How well do first-principles methods describe TlSe-type InGaSe2 (I4/mcm)?

Lattice constant c. Measurements give 6.317 Å (X-ray diffraction). Calculations give 6.381 Å with rev-vdW-DF2 and 6.329 Å with r2SCAN.

Lattice constant a. In the lab it is 8.051 Å (X-ray diffraction). Calculations give 8.016 Å with rev-vdW-DF2 and 8.121 Å with r2SCAN.